{"compound": "monoclinic RbZnInAs2(100) surface", "space_group": "C2/m, No. 12", "system": "13.5-Å-thick slab", "method": "HISS", "theoretical Eg (direct) [eV]": 1.157}
{"compound": "tetragonal NbAsO5(100) surface", "space_group": "P4/n, No. 85", "system": "16.5-Å-thick slab", "method": "GGA-PBEsol", "theoretical Eg (direct) [eV]": 2.442}
{"compound": "hexagonal NaICl2(10-10) surface", "space_group": "P6_3/mmc, No. 194", "system": "15.2-Å-thick slab", "method": "HSEsol", "theoretical Eg (direct) [eV]": 2.479}
{"compound": "trigonal In3AlAs2Sb2(11-20) surface", "space_group": "P3m1, No. 156", "system": "8.8-Å-thick slab", "method": "r²SCAN", "theoretical Eg (direct) [eV]": 1.383}
{"compound": "orthorhombic Ga4AlAs5(100) surface", "space_group": "Imm2, No. 44", "system": "4.0-Å-thick slab", "method": "optB88-vdW", "theoretical Eg (direct) [eV]": 1.791, "expt.": "Al0.2Ga0.8As (alloy, F-43m): band gap = 1.76 eV (film, low temperature, -400 mV bias, photocurrent onset)"}
{"compound": "orthorhombic Ge3C2(110) surface", "space_group": "Imm2, No. 44", "system": "11.4-Å-thick slab", "method": "r²SCAN", "theoretical Eg (direct) [eV]": 0.373}
{"compound": "rhombohedral MgCN2(10-10) surface", "space_group": "R-3m, No. 166", "system": "5.6-Å-thick slab", "method": "HSE", "remark": "doubtful: the cells may differ in a second way, such as a distortion that only some of them made, so their differences needn't come from the stated change", "theoretical Eg (direct) [eV]": 2.607}
{"compound": "orthorhombic In2Al3Sb5(100) surface", "space_group": "Imm2, No. 44", "system": "8.9-Å-thick slab", "method": "HSE", "theoretical Eg (direct) [eV]": 1.407}
{"compound": "BaSn2O3", "space_group": "Imma", "system": "(001) surface, 10.3 Å film", "method": "HSE", "theoretical Eg (direct) [eV]": 2.064}
{"compound": "monoclinic W5S7Se3", "space_group": "Cm, No. 8", "system": "2D form, 1L nanosheet", "method": "HSE06+D3(BJ)", "theoretical Eg (direct) [eV]": 2.229, "direction-averaged hole mass mh (harmonic mean) [mₑ]": 0.374, "expt.": "WS1.4Se0.6 (alloy, P63/mmc): optical gap = 1.81 eV (1 layer, micro-photoluminescence peak)"}
{"compound": "monoclinic Na2HgF4(010) surface", "space_group": "C2/m, No. 12", "system": "5.1-Å-thick slab", "method": "GGA-PBEsol", "theoretical Eg (direct) [eV]": 1.776}
{"compound": "SrGaAlS4", "space_group": "P4/nbm", "method": "HSE12s+SOC", "theoretical Eg (direct) [eV]": 4.140}
{"compound": "trigonal InAl3PAs3(11-20) surface", "space_group": "P3m1, No. 156", "system": "10.1-Å-thick slab", "method": "HISS", "theoretical Eg (direct) [eV]": 2.415}
{"compound": "trigonal K6O2Se(11-20) surface", "space_group": "P-31m, No. 162", "system": "3.4-Å-thick slab", "method": "HISS+SOC", "theoretical Eg (direct) [eV]": 1.830}
{"compound": "monoclinic MgY2HfO6(010) surface", "space_group": "P2_1/c, No. 14", "system": "11.3-Å-thick slab", "method": "HSE", "theoretical Eg (direct) [eV]": 4.693}
{"compound": "SrZnAsF", "system": "(100) slab, approx. thickness 8 Å, Bi instead of the outermost As", "method": "HSEsol", "theoretical Eg (direct) [eV]": 0.682}